Computed values

Task: estimate the HSE06 result for ScAl3F12 [R-3c, No. 167].
Answer: computed band gap 9.45 eV

Q: What does HSE06 give for ordered W0.5Mo0.5S2 [Amm2, No. 38]?
A: The computed band gap is 1.47 eV.
In the lab, W0.5Mo0.5S2 (alloy, P63/mmc) shows a band gap of 1.4 eV (photoluminescence at ambient conditions).

Task: estimate the r2SCAN result for Sr4MgTe5 [I4, No. 79].
Answer: computed band gap 2.26 eV

Q: What does r2SCAN+rVV10 give for InGaSe3 [P31c]?
A: The computed band gap is 0.79 eV.

Q: What does r2SCAN give for SrCu2Si2 [I4/mmm]?
A: The computed band gap is 0.00 eV.

Task: estimate the G0W0 with spin-orbit coupling result for InAlO3 [R32, No. 155].
Answer: computed band gap 4.99 eV

Task: estimate the r2SCAN result for InBO2 [P4_1, No. 76].
Answer: computed band gap 1.66 eV

Task: estimate the HSE06 result for Cs3RbPtTe [Pmc2_1, No. 26].
Answer: computed band gap 2.39 eV

Task: estimate the HSE06 result for LiMg3InTeSe4 [P1, No. 1].
Answer: computed band gap 2.98 eV

Task: estimate the vdW-DF3-opt2 result for CaSb2Br2 [P-3m1, No. 164].
Answer: computed band gap 1.34 eV

Q: What does r2SCAN give for Lu7HfV8O24 [Pm]?
A: The computed band gap is 0.00 eV.

Q: What does HSE06 give for In2SbSe2 [C2/m, No. 12]?
A: The computed band gap is 1.05 eV.

Q: What does r2SCAN+rVV10 give for Mg15OsBr6Cl26 [C2/m, No. 12]?
A: The computed band gap is 2.61 eV.

Q: What does r2SCANh give for TlAg16Ga7B8O32 [I-4, No. 82]?
A: The computed band gap is 0.54 eV.

Task: estimate the HSE06 result for In3AsTe3 [Cm].
Answer: computed band gap 0.45 eV

Q: What does HSE06 give for TiSn2 [Fddd, No. 70]?
A: The computed band gap is 0.00 eV.

Task: estimate the HSE06 result for In2Se [P-3m1].
Answer: computed band gap 0.00 eV

Task: estimate the r2SCAN result for Pd3Pt5Au4 [Pmmm, No. 47].
Answer: computed band gap 0.00 eV

Task: estimate the HSE06 result for ZnZr(PO4)2 [I-4m2, No. 119].
Answer: computed band gap 6.17 eV

Q: What does HSE06 give for InGaO3 [Pnma, No. 62]?
A: The computed band gap is 3.45 eV.
When InGaO3 (β-Ga2O3 type, C2/m) is measured, the band gap is 3.3 eV (approximate).

Task: estimate the G0W0 with spin-orbit coupling result for Sb3(AsN2)(N3)8 [P-1, No. 2].
Answer: computed band gap 2.96 eV

Q: What does HSE06 give for In3AlSb2As2 [C2]?
A: The computed band gap is 0.82 eV.

Task: estimate the r2SCAN result for CsGaH3 [C2/m, No. 12].
Answer: computed band gap 3.48 eV

Q: What does HSE06 give for Ba5Si4O8Cl10 [P-3m1]?
A: The computed band gap is 5.65 eV.